crystal & space group & experimental value & theory & remark & result \\
\hline
BaSc$_4$GeN$_3$ & Cmcm & - & r2SCAN & - & bulk modulus 56 GPa \\
GdBi$_{18}$Sb$_5$Se$_{36}$ & Pm & - & r2SCAN+rVV10 & - & shear modulus μ 11 GPa; Young modulus 30 GPa \\
MnAs & Fm$\bar{3}$m & - & r2SCAN & - & shear modulus μ 42.8 GPa; Young modulus 109 GPa \\
BiSe & Cmcm & BiSe (Fm-3m): volume 26.87 Å³/atom (diffraction) & r2SCAN+rVV10 & - & cell volume per atom 27.1 Å³ per atom \\
Y$_3$ThCu$_8$ & Pmm2 & - & r2SCAN & - & cell volume per atom 18.0 Å³ per atom \\
Cs$_2$Ac$_2$Ta$_3$NbO$_{14}$ & P4mm & - & r2SCAN & - & ρ$_{calc}$ 7.43 g/cc; E$_{compound}$ − E$_{competing}$ phases -2 meV per atom; atomisation energy per atom 6.74 eV atom⁻¹ \\
MgAl$_2$O$_4$ & P4$_1$22 & MgAl2O4 (spinel, Fd-3m): shear modulus 104 GPa (ceramic, hot-pressed, theoretically dense), Young's modulus 260 GPa (298 K) & r2SCAN & - & shear modulus μ 132 GPa; Young modulus 328 GPa \\
BaTi$_3$Sb$_4$ & Fmmm & - & r2SCAN+rVV10 & - & magnetization M 0.00 μB per atom \\
SrCa$_3$Zr$_4$O$_{12}$ & R3 & - & r2SCAN & - & formation energy per atom -3.58 eV atom⁻¹ \\
Co$_7$Zn$_4$Si & Immm & - & r2SCAN & - & shear modulus μ 75 GPa; Young modulus 197 GPa \\
Hf$_5$Ga$_2$C$_3$ & R$\bar{3}$m & - & r2SCAN & - & shear modulus μ 122 GPa; Young modulus 292 GPa \\
K$_2$AgNbS$_4$ & Fddd & - & r2SCAN+rVV10 & - & m*$_{DOS}$,e 1.84 m_e; valence-band DOS effective mass 2.52 m_e; minimum CB to CB+1 separation ΔE$_{min}$ around the CBM 0.01 eV; electron effective mass in the lightest direction 1.31 m_e; electron effective mass in the heaviest direction 2.74 m_e; absolute CBM offset between spin channels 0.00 eV \\
GaSCl & R3m & - & r2SCAN+rVV10 & - & exfoliation energy per unit area 16.0 meV Å⁻² \\
MnCu5Sn2 & Amm2 & - & r2SCAN & - & bulk modulus 112 GPa \\
RbHf5Zr2N8 & P-6m2 & - & r2SCAN & - & magnetization M 0.00 μB per atom \\
Ba7LaTa15TcO48 & P3 & - & r2SCAN & the magnetic order is undecided & maximum magnetic moment on an individual atom 1.74 μB; J$_s$ 0.03 T; energy change from FM to the most stable non-FM ordering 0.0 meV per magnetic atom \\